Formula, Symmetry, System, Functional, Remark, Result, measured
cobalt, #225, -, PET-OMat-S (machine-learned potential), -, longitudinal wave speed cL in a polycrystal 5.757 km s⁻¹; polycrystalline transverse sound velocity 3.287 km s⁻¹; Debye temperature from elastic constants 491.0 K, "Debye temperature = 410 K (cubic); Co (P63/mmc): longitudinal speed of sound = 5.88 km/s (293 K), transverse speed of sound = 3.049 km/s (298 K)"
MgFe2O4, I41/amd, -, rigid-ion Morse (force field), doubtful, atomic volume 10 Å³ per atom, MgFe2O4 (P4122): volume = 9.98 Å³/atom (diffraction)
scandium niobate, #115, -, DFT (LDA), -, harmonic mean of the directional hole effective masses 1.182 m_0, -
LiAgCl2, R-3m, -3% uniaxial strain along [0001], PBE0@PBE, -, calculated band gap 4.9 eV, -
In₂Sb₂SeTe₅, #8, -, DFT-PBEsol, -, atomic volume 30 Å³ per atom, -
B2 ruthenium aluminide, -, uniaxial strain ∥ [110]: +1.2%, DFT-PBE, -, atomic volume 14 Å³ per atom, unstrained RuAl (Pm-3m): volume = 13.39 Å³/atom (diffraction)
ScAl₃O₆, #8, ε_biax = +0.5% in the (100) plane, DFT-PBE, -, atomic volume 10 Å³ per atom, -
FeNiAsBr, #156, -, MACE-MPA-0 (machine-learned potential), -, C11 64.10 GPa; C12 34.36 GPa; C13 7.04 GPa; C33 71.22 GPa; C44 -7.84 GPa, -